With HISS, we obtain for NbRhSb in F-43m a volume per atom of 19 Å³ per atom. With r2SCAN+D3(BJ)-ATM, we obtain for SrSnP2O8 in C2/m a volume per atom of 13 Å³ per atom. In experiments on SrSnP2O8 (C2/c), the volume is 13.23 Å³/atom (293 K, diffraction). Calculations on Cs2ZrCl6 in P-3m1 with r²SCAN yield a volume per atom of 31 Å³ per atom. Experimentally, Cs2ZrCl6 (Fm-3m) has a volume of 31.31 Å³/atom (diffraction). With GGA-PBEsol, we obtain for CaB2ZrS3O3 in P1 a volume per atom of 15 Å³ per atom. Calculations on LuIr in P63/mmc (+1.2% uniaxial strain along [0001]) with AM05 yield a volume per atom of 21 Å³ per atom. Measurements on unstrained LuIr (Pm-3m) find a volume of 18.46 Å³/atom (diffraction). With GGA-PBEsol, we obtain for GaAl3N3As in Cm (at 8 GPa) a volume per atom of 13 Å³ per atom. Calculations on Ta3W2Ru in P4/mmm with HSE yield a volume per atom of 16 Å³ per atom. With vdW-DF2, we obtain for Rb2AsOF5 in I4mm (+0.5% biaxial strain in the (110) plane) a volume per atom of 18 Å³ per atom. Calculations on W2Pt in I4/mcm with EAM (force field) yield a volume per atom of 16 Å³ per atom. Calculations on CaO2 (calcium peroxide) in Immm (-0.75% biaxial strain in the (100) plane) with SCAN yield a volume per atom of 13 Å³ per atom. With vdW-DF-cx, we obtain for SnW4S3Se7 in P3m1 a volume per atom of 20 Å³ per atom. With LDA, we obtain for WS2O in P6/mmm a volume per atom of 22 Å³ per atom. Calculations on CaFe2O4-type strontium indate (+1.2% uniaxial strain along [001]) with GGA-PBEsol yield a volume per atom of 13 Å³ per atom. When unstrained SrIn2O4 (Pnma) is measured, the volume is 13.10 Å³/atom (diffraction). Calculations on HfTaIn4 in P4/mmm (+1% biaxial strain in the (001) plane) with GGA-PBEsol yield a volume per atom of 22 Å³ per atom. Calculations on BaYCuSe3 in Cmcm (-3% biaxial strain in the (001) plane) with r²SCAN yield a volume per atom of 25 Å³ per atom. With GGA-PBEsol, we obtain for ordered Hg0.25Cd0.75Te in Pmm2 a volume per atom of 34 Å³ per atom. With r²SCAN, we obtain for YRh in P21/m a volume per atom of 21 Å³ per atom. Experiment gives YRh (Pm-3m) a volume of 19.77 Å³/atom (diffraction). With GGA-PBEsol, we obtain for PtAu in P4/nmm a volume per atom of 16 Å³ per atom. With LDA, we obtain for LaAu2B2C in I4/mmm a volume per atom of 14 Å³ per atom. With MS0, we obtain for Fr2CsI3Cl6 in C2/m a volume per atom of 38 Å³ per atom. Calculations on CaHgIn2F10 in P-1 with GGA-PBEsol yield a volume per atom of 16 Å³ per atom. Calculations on Li2HgSe in Fm-3m with r²SCAN yield a volume per atom of 19 Å³ per atom. With r2SCAN-L, we obtain for RbMgN3O6 in R3 a volume per atom of 12 Å³ per atom. With PET-OMat-S (machine-learned potential), we obtain for Zn5CdO6 in R32 a volume per atom of 13 Å³ per atom. Calculations on Pb4CdSe5 in I4/m with HSE yield a volume per atom of 28 Å³ per atom. With GGA-PBEsol, we obtain for Hf3TaC4 in P4/mmm a volume per atom of 12 Å³ per atom. With optB88-vdW, we obtain for Be2CdZn2Te5 in R3m a volume per atom of 28 Å³ per atom. With PET-OMAD-S (machine-learned potential), we obtain for ordered Pt3Si0.5Ge1.5 in C2/m (+1.6% uniaxial strain along [100]) a volume per atom of 16 Å³ per atom. With PET-OMat-S (machine-learned potential), we obtain for NbRh in P2/m (at 12 GPa) a volume per atom of 15 Å³ per atom. Measurements on NbRh (P4/mmm) at ambient pressure find a volume of 15.38 Å³/atom (diffraction). Calculations on Ca2Sb2O7 (calcium pyroantimonate) in C2/m with GGA-PBEsol yield a volume per atom of 16 Å³ per atom. As measured, Ca2Sb2O7 (Fd-3m) has a volume of 12.27 Å³/atom (diffraction). With WC, we obtain for SrPt5 in P6/mmm a volume per atom of 18 Å³ per atom. In the lab, it shows a volume of 18.35 Å³/atom (diffraction). Calculations on Na2LiAlH6 in Fm-3m with SevenNet-l3i5 (machine-learned potential) yield a volume per atom of 10 Å³ per atom.